Simulation summary

We ran r2SCAN+SOC on a neutral V$_\text{Ag}$ center (next to 10 Ag and 2 Sn) in Ag-Sn compound Ag$_{7}$Sn (Fm$\bar{3}$m) (32-atom cell) and found that its mean density of states in a window of roughly ±0.4 eV centred on E$_{F}$ is 0.280 states/eV per atom.

When In$_{7}$GaSe$_{8}$ (indium gallium selenide) (R3m) is calculated with rMS-RPBEl (remark: doubtful: it includes the strain energy of another functional's geometry), the formation energy from the elements is -0.47 eV/atom.

We ran HSE06 on a (0 0 1) slab of MgIr$_{2}$O$_{6}$ (magnesium iridium oxide) (P4$_{2}$/mnm) (18.5 Å film) (remark: doubtful: it includes the strain energy of another functional's geometry) and found that its surface energy per unit area is 2.10 J m-2.

When the Mg-Pt-Ga compound MgPt$_{2}$Ga (Fmmm) is calculated with PET-MAD-S 1.6 (machine-learned potential), the volume is 15.0 Å³ per atom.

We ran r2SCAN+rVV10 on a neutral V$_\text{Co}$ center (next to 4 Al, 4 Co and 4 W) in Ti-W-Co-Al compound TiWCo$_{3}$Al$_{3}$ (P$\bar{4}$m2) (32-atom cell) and found that its mean density of states in a window of roughly ±0.4 eV centred on E$_{F}$ is 0.591 states/eV per atom, its spin polarization near the Fermi level is -17.51 %, its total spin magnetic moment of the cell is 22.24 μB and its maximum site-projected spin moment is 1.825 μB.

When a (1 0 0) slab of SnSi$_{3}$ (tin silicide) (Pmmn) (10.1 Å film, hydrogen-capped) is calculated with r²SCAN, the calculated band gap is 1.35 eV.

When Ag3AsS4 (Pmn21) is calculated with HSE06, the a-axis lattice constant is 7.919 Å, the lattice parameter b is 6.993 Å, the c-axis lattice parameter is 6.660 Å, the density is 4.744 g/cc, the average nearest-neighbor distance ⟨d$_{NN}$⟩ is 2.321 Å and the smallest interatomic separation is 2.179 Å. Measurements on it find a = 7.801, b = 6.973, c = 6.567 Å (diffraction, on the paper's own axes).

When the Cr-Ru-Be-Sn compound Cr$_{2}$Ru$_{4}$BeSn (P4/mmm) is calculated with LDA (remark: doubtful: the run may have ended in a false, metastable or unconverged electronic or spin state), the MAE (positive for easy axis) is -0.014 meV/atom, the volumetric magnetocrystalline anisotropy K$_{mc}$ (positive for easy axis, negative for easy plane) is -0.170 MJ/m³ and the orbital moment of the most magnetic element is 0.002 μB.

When Se substituting for S (next to 4 Ni) in CoNi5S8 (F-43m) (12.5% Se) is calculated with HSE12s, the mean density of states in a window of roughly ±0.4 eV centred on E$_{F}$ is 0.372 states/eV per atom.

We ran GGA-PBEsol on the Mg-Ag-Zn compound MgAgZn$_{2}$ (I$\bar{4}$m2) and found that its minimum optical phonon frequency ω$_{min}$ at the Γ point (imaginary modes negative) is 105.1 cm^-1.

We ran r2SCAN+SOC on the La-Ir-Ag compound La$_{2}$IrAg (R$\bar{3}$m) and found that its ⟨v$_{F}$⟩ is 3.682 10⁵ m/s.

We ran BEEF-vdW on ScAgTe$_{2}$ (scandium silver telluride) (P$\bar{4}$2$_{1}$m) (remark: doubtful: it includes the strain energy of another functional's geometry) and found that its formation energy from the elements is -0.76 eV/atom.

When BiO$_{8}$SbV$_{2}$ (I$\bar{4}$) is calculated with GGA-PBEsol, the volume is 12.2 Å³ per atom.

When a Cu$_\text{Ni}$ center in Pt-Ni compound Pt$_{3}$Ni (Pmmm) (1 in 8) is calculated with GGA-PBEsol, the mean density of states in a window of roughly ±0.4 eV centred on E$_{F}$ is 1.546 states/eV per atom, the spin polarization near the Fermi level is -14.35 %, the total spin magnetic moment of the cell is 6.857 μB and the maximum site-projected spin moment is 0.554 μB.

We ran GGA-PBEsol on a (11$\bar{2}$0) slab of Mg$_{2}$CdHgSe$_{4}$ (magnesium cadmium mercury selenide) (P3m1) (4.3 Å film) and found that its calculated direct gap E$_{g}$,dir is 2.226 eV.

When C substituting for N (site 3 of 7) in ScGa3Al3N7 (Cm) (1 in 21) is calculated with r²SCAN, the total spin magnetic moment of the cell is 1 μB and the maximum site-projected spin moment is 0.444 μB.

We ran r²SCAN on a neutral W$_\text{Ta}$ center in TaNb$_{3}$W$_{2}$C$_{3}$ (tantalum niobium tungsten carbide) (P3m1) (36-atom cell) and found that its mean density of states in a window of roughly ±0.4 eV centred on E$_{F}$ is 0.369 states/eV per atom.

We ran r²SCAN on a Cd$_\text{Mn}$ center in BaMnNiP$_{2}$ (barium manganese nickel phosphide) (I$\bar{4}$m2) (1 in 5) and found that its a-axis lattice constant is 3.834 Å, its c-axis lattice parameter is 12.75 Å, its average nearest-neighbor distance at the 4-coordinate dopant site is 2.525 Å and its ΔV$_{atom}$/V$_{atom}$ is 3.673 %.

When a thin film exposing the (001) face of Mg-Zr-Sn compound MgZrSn (about 8 Å thick (on the ordered crystal's own axes), with Ge for the outermost Sn) is calculated with GGA-PBEsol, the mean density of states in a window of roughly ±0.2 eV centred on E$_{F}$ is 1.121 states/eV per atom.

We ran AM05 on Sb substituting for Te (site 1 of 2) in Ge6S3SeTe2 (P1) (1 in 4) (remark: doubtful: it includes the strain energy of another functional's geometry) and found that its energy of substitution is 0.62 eV.

When the (100) surface of NiZn13 (C2/m) (10.4 Å film) is calculated with HISS, the calculated band gap is 0.00 eV.

We ran r²SCAN on a neutral V$_\text{La}$ center in BaLaAuTe$_{3}$ (barium lanthanum gold telluride) (Cmcm) (36-atom cell) and found that its average outward breathing displacement of the defect's nearest neighbours is 0.064 Å and its largest atomic shift in the host crystal is 0.403 Å.

When the Mg-Au compound Mg$_{2}$Au (Pnma) is calculated with HSE06, the mean density of states in a window of roughly ±0.4 eV centred on E$_{F}$ is 0.289 states/eV per atom.

When a neutral Ir vacancy (site 2 of 4) in ZrTa2Ir9 (P4/mmm) (24-atom cell) is calculated with GGA-PBEsol, the mean density of states in a window of roughly ±0.4 eV centred on E$_{F}$ is 0.615 states/eV per atom.